Computed values

| crystal | symmetry | system | method | remark | result | expt. |
|---|---|---|---|---|---|---|
| TaNbAg3 | No. 63 | - | GGA-PBEsol | - | bulk modulus K 160 GPa | - |
| BeCu2Cl4 | No. 121 | - | BEEF-vdW | - | harmonic mean of the directional hole effective masses 2.717 mₑ | - |
| MgZnO2 | No. 59 | +3% biaxial strain in the (100) plane | optB88-vdW | - | E_strain 18.52 meV atom⁻¹; mean in-plane stress σ∥ (positive = tensile) 9.531 GPa | - |
| NaSrInF6 | P312 | at 2.5 GPa | r²SCAN | - | atomic volume 15 A^3/atom | - |
| Al2Ge2O7 | No. 12 | - | GGA-PBEsol | - | atomic volume 11 A^3/atom | Al2Ge2O7 (C2/c): volume = 11.39 Å³/atom (diffraction) |
| In4AlSb5 | No. 119 | - | LAK | - | me* 0.04 mₑ | - |
| LiLaTe2 | No. 156 | - | PET-OMat-S (machine-learned potential) | - | min. optical phonon freq. at Γ (imag. as negative) 70.16 cm^-1 | - |
| Ag3NbS3Se | No. 160 | - | DFT-LDA | - | E_f -0.5 eV/atom | - |
| Ba3Sr3P3ICl2 | Cm | -1.2% biaxial strain in the (001) plane | HSE | - | calculated energy band gap 2.1 eV | - |
| PtPd3 | No. 187 | - | GGA-PBEsol | - | E_f 0.0 eV/atom | - |
| Ti2PtNiGe2 | No. 115 | - | r²SCAN | - | me* 0.95 mₑ | - |
| orthorhombic perovskite YInO3 | - | +2.25% shear strain between [001] and [010] | GGA-PBEsol | - | E_strain 0.908 meV atom⁻¹; shear stress component 1.014 GPa | - |
| SrHfO3 | No. 63 | +2% biaxial strain in the (001) plane, other dimensions held | r²SCAN | - | mean nearest-neighbour distance 2.210 Å; minimum distance from Sr to its nearest neighbors 2.592 Å; first-shell Sr bond distance (max.) 2.808 Å | - |
| Hf3PtSe8 | No. 164 | -0.8% biaxial strain in the (0001) plane | DFT-LDA | - | calculated min. direct gap 0.968 eV | - |
| BaCa2SeO6 | No. 148 | +1% biaxial strain in the (0001) plane | r²SCAN | - | min. optical phonon freq. at Γ (imag. as negative) 89.29 cm^-1; ε∞ (isotropic average) 3.555; zero-frequency electronic refractive index (directional average) 1.885; birefringence n∥ − n⊥ relative to the optic axis -0.015 | - |
| AsTaO4 | No. 30 | - | MACE-MPA-0+D3(BJ) (machine-learned potential) | - | atomic volume 13 A^3/atom | - |
| MnInGaTe4 | No. 82 | - | r²SCAN | not the ground state | Debye temperature (elastic) 177.4 K | - |
| Mg2GeZnO4 | No. 25 | - | rVV10 | - | me* 0.39 mₑ | - |
| Ba2Ca2O2SeTe | No. 156 | - | r²SCAN+D3(BJ) | - | harmonic mean of the directional hole effective masses 0.898 mₑ | - |
| GaAs | No. 136 | +1.2% biaxial strain in the (001) plane | GGA-PBEsol | without LO-TO splitting | ω_max(Γ) 278 cm^-1 | unstrained GaAs (F-43m): highest zone-centre phonon = 268.2 cm⁻¹ (far-infrared ellipsometry) |
| Ta5Zr | No. 10 | - | GGA-PBEsol | - | D(E) averaged from about 0.4 eV below to about 0.4 eV above EF 1.405 states/eV per atom; Γ-point frequency of the computational cell's topmost phonon branch 177.6 cm^-1 | - |
| YHCl2 | P63/mmc | - | LDA+U+SOC | - | harmonic mean of the directional hole effective masses 1.359 mₑ | - |
| BaMnSnSb | No. 63 | - | r²SCAN | - | atomic volume 30 A^3/atom | - |
| RuAl5 | I4/mcm | - | SevenNet-l3i5 (machine-learned potential) | without LO-TO splitting | ω_max(Γ) 398 cm^-1 | - |